With optB86b-vdW, we obtain for SiTe (Cmc21) a maximum zone-center phonon frequency without the nonanalytic correction of 499 cm-1.

With r2SCAN, we obtain for Ca<sub>2</sub>Ni<sub>5</sub>Cu<sub>12</sub> (R-3m) a maximum zone-center phonon frequency without the nonanalytic correction of 317 cm-1, a lowest optical phonon frequency of 78 cm-1 and a frequency of Ca vibrating in phase with its periodic images of 183 cm-1.

With r2SCAN, we obtain for t-HfO<sub>2</sub> a maximum zone-center phonon frequency without the nonanalytic correction of 676 cm-1, a dominant Raman peak position (120–400 cm⁻¹ window) of 313 cm-1, a dS/dΩ of the strongest Raman line within 120–400 cm⁻¹ of 222.0 10⁻⁹ per cm and steradian, a fraction of the full spectrum's integrated Raman intensity due to the strongest line from 120 to 400 cm⁻¹ of 55 % and a combined scattering efficiency of all Raman peaks from 120 to 400 cm⁻¹ (longitudinal optical phonons omitted) of 259.5 10⁻⁹ per cm and steradian. As measured, HfO2 (P21/c) has a highest zone-centre phonon of 773 cm⁻¹ (Raman scattering).

With r2SCAN, we obtain for SrPd<sub>2</sub>As<sub>2</sub> (I4/mmm) a maximum zone-center phonon frequency without the nonanalytic correction of 198 cm-1, a lowest optical phonon frequency of 35 cm-1 and a frequency of Sr vibrating in phase with its periodic images of 110.6 cm-1.

With r²SCAN+U, we obtain for Pr<sub>2</sub>CuFeO<sub>6</sub> (P2<sub>1</sub>/c) a maximum zone-center phonon frequency without the nonanalytic correction of 593 cm-1, an IR intensity ratio I<sub>max</sub>/ΣI of 17 %, a maximum IR mode intensity of 1778 km/mol per formula unit, a total IR intensity per unit volume of 89.01 km/mol per Å³ and a wavenumber of the most intense infrared absorption band of 327 cm-1.

Calculations on Nb<sub>3</sub>P (I-4) with r2SCAN yield a maximum zone-center phonon frequency without the nonanalytic correction of 383 cm-1, a lowest optical phonon frequency of 95 cm-1 and a root-mean-square vibrational frequency of 227.6 cm-1.

Calculations on UCo (I2<sub>1</sub>3) with r2SCAN yield a maximum zone-center phonon frequency without the nonanalytic correction of 231 cm-1, a lowest optical phonon frequency of 38 cm-1 and a root-mean-square vibrational frequency of 145.3 cm-1.

Calculations on palmierite-type Ba<sub>3</sub>Nb<sub>2</sub>O<sub>8</sub> (R-3m) with r2SCAN yield a maximum zone-center phonon frequency without the nonanalytic correction of 856 cm-1.

With r²SCAN+U, we obtain for alpha-Cu(IO<sub>3</sub>)<sub>2</sub> a maximum zone-center phonon frequency without the nonanalytic correction of 803 cm-1, an IR intensity ratio I<sub>max</sub>/ΣI of 23 %, a maximum IR mode intensity of 1304 km/mol per formula unit and a total IR intensity per unit volume of 42.72 km/mol per Å³.

Calculations on LaMg<sub>3</sub>Si<sub>8</sub> (P-4m2) with r2SCAN yield a maximum zone-center phonon frequency without the nonanalytic correction of 525 cm-1 and a bulk modulus under hydrostatic pressure of 64 GPa.

Calculations on Sc3TaN4 (Cmmm) with r2SCAN yield a maximum zone-center phonon frequency without the nonanalytic correction of 623 cm-1, a lowest optical phonon frequency of 163 cm-1 and a root-mean-square vibrational frequency of 407 cm-1.

With r²SCAN+U, we obtain for CuMnO<sub>2</sub> (C2/m) a maximum zone-center phonon frequency without the nonanalytic correction of 680 cm-1, an IR intensity ratio I<sub>max</sub>/ΣI of 57 %, a maximum IR mode intensity of 1185 km/mol per formula unit, a total IR intensity per unit volume of 45.21 km/mol per Å³ and a wavenumber of the most intense infrared absorption band of 510 cm-1. As measured, it has a highest zone-centre phonon of 679 cm⁻¹ (powder, Raman scattering at room temperature).